DFT results

With r²SCAN, we obtain for CoPt₃Si₄ (space group Pm, monoclinic) an E_form of -0.65 eV/atom.
Calculations on MoVN₂ (space group P4/mmm, tetragonal) (at a pressure of 20 GPa) with WC yield an average vF of 4.734 10⁵ m/s.
Calculations on InGa3Se3S (space group P3m1) (-0.8% biaxial strain in the (0001) plane) with HSE06@PBE yield a calculated lowest direct band-gap energy E_dir of 1.600 eV.
With GGA-PBE, we obtain for rock salt KF (biaxially strained by +2.4% in the (111) plane) a lattice parameter along the a axis of 5.471 angstrom, a crystallographic density Dx of 2.359 g/cm^3, a mean NN distance of 2.736 angstrom, a minimum distance from K to its nearest neighbors of 2.736 angstrom, a longest K bond length in the first coordination shell of 2.736 angstrom and a strain perpendicular to the (111) plane of -2.102 %. Measurements on unstrained KF (Fm-3m) find a = 5.347 Å (298 K). Measurements on unstrained KF (carobbiite, Fm-3m) find a density of 2.48 g/cm³.
Calculations on Hg₂PBr (space group R3m, rhombohedral) (biaxially strained by +1.5% in the (0001) plane) with PBE+D3(BJ) yield an atomic volume of 30.4 Å3/atom.
Calculations on HfZrTiGeO8 (space group I-4) (-1.5% uniaxial strain along [001]) with GGA-PBEsol yield a mean strain normal to the load axis of 0.337 %.
With HSE06@PBE, we obtain for SnCdO2 (space group P4mm) a calculated band gap Eg of 1.02 eV.
Calculations on SnS₂ (space group P4₂/mnm, tetragonal) with MACE-MPA-0 (machine-learned potential) (remark: without LO-TO splitting) yield a top zone-centre optical mode of 324 cm-1. When SnS2 (P-3m1) is measured, the highest zone-centre phonon is 339 cm⁻¹ (single crystal, room-temperature far-infrared reflectivity).